Simulation summary

Task: estimate the DFT-HSE06 result for tetragonal LaAgSb2 in P4/nmm, No. 129.
Answer: calculated energy band gap 0.00 eV
Measurements on LaAgSb2 (P4/nmm) find a band gap of 0 eV (a metal, no gap).